Calculated properties

When tetragonal Ir2ZnGe (P4/mmm) is calculated with DFT (PBEsol), the density of states within about 0.2 eV of the Fermi energy is 0.385 states/eV per atom, the Hill shear modulus is 53.95 GPa, the E_VRH is 150.6 GPa, the elastic constant C11 is 300.1 GPa, the elastic constant C12 is 217.8 GPa and the elastic constant C13 is 211.7 GPa.
We ran SCAN on tetragonal MoPd4 (I4/m) (+2% biaxial strain parallel to (001)) and found that its density of states within about 0.2 eV of the Fermi energy is 0.761 states/eV per atom.
We ran hybrid DFT (HSE06) on tetragonal Fe4Ga3 (I4/mmm) and found that its density of states within about 0.2 eV of the Fermi energy is 0.241 states/eV per atom, its spin polarisation near the Fermi level is -20.00 % and its largest atomic spin magnetic moment is 3.074 μB.
When tetragonal LaRu2SiAs (I4mm) (at a pressure of 4 GPa) is calculated with DFT (PBEsol), the density of states within about 0.2 eV of the Fermi energy is 0.442 states/eV per atom.
We ran OFR2 on cubic PtAg3 (Pm-3m) (at a pressure of 8 GPa) and found that its density of states within about 0.2 eV of the Fermi energy is 0.282 states/eV per atom and its Fermi velocity averaged over the Fermi surface is 8.597 10⁵ m/s.
We ran DFT (LDA) on cubic Mg6In2N (Fm-3m) and found that its density of states within about 0.2 eV of the Fermi energy is 0.439 states/eV per atom.
When rhombohedral Mg2Zn3Al (R-3m) is calculated with DFT (r2SCAN), the density of states within about 0.2 eV of the Fermi energy is 0.303 states/eV per atom.
When AlB2-type hafnium diboride is calculated with DFT (r2SCAN), the density of states within about 0.2 eV of the Fermi energy is 0.090 states/eV per atom.
When HfZr2TaN4 (P3m1) is calculated with DFT (PBEsol), the density of states within about 0.2 eV of the Fermi energy is 0.341 states/eV per atom, the Hill shear modulus is 167.5 GPa, the E_VRH is 421.2 GPa, the elastic constant C11 is 541.3 GPa, the elastic constant C12 is 156.4 GPa and the elastic constant C13 is 163.9 GPa.
When hexagonal SrIrZn (P-6m2) is calculated with MS2, the density of states within about 0.2 eV of the Fermi energy is 0.354 states/eV per atom and the Fermi velocity averaged over the Fermi surface is 6.573 10⁵ m/s.
We ran r2SCAN+D3(BJ) on Ba2P (Fm-3m) and found that its density of states within about 0.2 eV of the Fermi energy is 0.609 states/eV per atom, its Fermi velocity averaged over the Fermi surface is 3.965 10⁵ m/s, its isotropically averaged Drude plasma energy is 2.695 eV and its direction-averaged resistivity scaling figure of merit (ρ_0λ) is 30.38 10⁻¹⁶ Ω m².
We ran DFT (PBEsol) on tetragonal Ni2AuIn (P4/mmm) and found that its density of states within about 0.2 eV of the Fermi energy is 0.324 states/eV per atom, its Hill shear modulus is 66.88 GPa, its E_VRH is 177.4 GPa, its elastic constant C11 is 250.3 GPa, its elastic constant C12 is 117.9 GPa and its elastic constant C13 is 146.7 GPa.
We ran DFT (r2SCAN) on trigonal Ti2Nb2VN5 (P3m1) and found that its density of states within about 0.2 eV of the Fermi energy is 0.490 states/eV per atom.
We ran DFT (PBEsol) on CuGaAl (F-43m) and found that its density of states within about 0.2 eV of the Fermi energy is 0.276 states/eV per atom, its Fermi velocity averaged over the Fermi surface is 11.80 10⁵ m/s, its Hill shear modulus is 47.63 GPa, its E_VRH is 123.5 GPa, its elastic constant C11 is 147.4 GPa and its elastic constant C12 is 77.67 GPa.
When monoclinic NbV2Al3 (C2/m) is calculated with rev-vdW-DF2, the density of states within about 0.2 eV of the Fermi energy is 0.639 states/eV per atom.
When beta-AuSe (C2/m) (+1% uniaxial strain along [001]) is calculated with rVV10, the density of states within about 0.2 eV of the Fermi energy is 0.132 states/eV per atom, the ΔE vs. the undeformed cell is 0.230 meV/atom and the σ (uniaxial, tension positive) is 0.272 GPa.
When cubic TiIr7 (Fm-3m) ((001) biaxial strain, ε_∥ = +2%, ε_⊥ = 0) is calculated with DFT (PBEsol), the density of states within about 0.2 eV of the Fermi energy is 0.661 states/eV per atom, the ΔE vs. the undeformed cell is 27.42 meV/atom and the half-trace of the in-plane stress tensor (compression negative) is 14.77 GPa.
When hexagonal Sb2Te (P-3m1) (-0.8% strain applied along the [1-100] axis) is calculated with vdW-DF, the density of states within about 0.2 eV of the Fermi energy is 0.076 states/eV per atom, the ΔE vs. the undeformed cell is 0.285 meV/atom and the σ (uniaxial, tension positive) is -0.290 GPa.
We ran DFT (PBEsol) on Cu (copper) (-2% strain applied along the [001] axis) and found that its density of states within about 0.2 eV of the Fermi energy is 0.298 states/eV per atom, its Fermi velocity averaged over the Fermi surface is 10.87 10⁵ m/s, its isotropically averaged Drude plasma energy is 9.097 eV, its intraband plasma energy for polarisation parallel to the basal plane is 9.106 eV, its ħω_p,c is 9.079 eV and its direction-averaged resistivity scaling figure of merit (ρ_0λ) is 6.496 10⁻¹⁶ Ω m². In experiments on unstrained Cu (Fm-3m), the plasma energy is 8.8 eV (Drude fit to optical data) and the plasma energy is 9.3 eV (bulk).
We ran rSCAN on orthorhombic Sr2CuGe (Amm2) and found that its density of states within about 0.2 eV of the Fermi energy is 0.562 states/eV per atom and its Fermi velocity averaged over the Fermi surface is 3.581 10⁵ m/s.
When tetragonal RhIr2Mg3 (P4/mmm) is calculated with DFT (PBEsol), the density of states within about 0.2 eV of the Fermi energy is 0.770 states/eV per atom, the Hill shear modulus is 63.49 GPa, the E_VRH is 166.4 GPa, the elastic constant C11 is 188.8 GPa, the elastic constant C12 is 123.8 GPa and the elastic constant C13 is 125.9 GPa.
We ran hybrid DFT (HSE06) on monoclinic WAs2 (tungsten diarsenide) (C2/m) (-1% biaxial strain parallel to (001)) and found that its density of states within about 0.2 eV of the Fermi energy is 0.200 states/eV per atom, its ΔE vs. the undeformed cell is 3.427 meV/atom and its half-trace of the in-plane stress tensor (compression negative) is -3.529 GPa.
We ran DFT (r2SCAN) on orthorhombic SrCuO2 (-3% biaxial strain parallel to (010)) (remark: doubtful: a missing or small moment may come from starting with too little spin, or none) and found that its density of states within about 0.2 eV of the Fermi energy is 0.173 states/eV per atom.
We ran r2SCAN+SOC on cubic Cr3Ge (Pm-3m) and found that its density of states within about 0.2 eV of the Fermi energy is 1.134 states/eV per atom.
When TiTaSnSe6 (P3m1) is calculated with vdW-DF2, the density of states within about 0.2 eV of the Fermi energy is 0.447 states/eV per atom.
When Ta4Nb (R-3m) is calculated with r2SCAN+rVV10, the density of states within about 0.2 eV of the Fermi energy is 1.264 states/eV per atom.
We ran OFR2 on cubic Ti8CN (Fm-3m) and found that its density of states within about 0.2 eV of the Fermi energy is 1.272 states/eV per atom.
When W2V2Si3Ge (Pm) (on the lattice of W2Ti2Si3Ge) is calculated with mBEEF, the density of states within about 0.2 eV of the Fermi energy is 0.691 states/eV per atom.
When tetragonal Zr2NbRh (P4/mmm) (fixed Zr2NbAu cell) is calculated with r2SCAN-L, the density of states within about 0.2 eV of the Fermi energy is 1.171 states/eV per atom and the Fermi velocity averaged over the Fermi surface is 3.328 10⁵ m/s.
We ran DFT (LDA) on Ga2Al2P3Bi (P3m1) and found that its density of states within about 0.2 eV of the Fermi energy is 0.142 states/eV per atom.
When tetragonal Ba2CuAgN (P4/mmm) is calculated with DFT (PBEsol), the density of states within about 0.2 eV of the Fermi energy is 0.563 states/eV per atom, the Hill shear modulus is 25.75 GPa, the E_VRH is 66.61 GPa, the elastic constant C11 is 95.08 GPa, the elastic constant C12 is 25.92 GPa and the elastic constant C13 is 24.88 GPa.
When tetragonal Sc2IrPd (P4/mmm) is calculated with HISS, the density of states within about 0.2 eV of the Fermi energy is 0.289 states/eV per atom and the Fermi velocity averaged over the Fermi surface is 8.239 10⁵ m/s.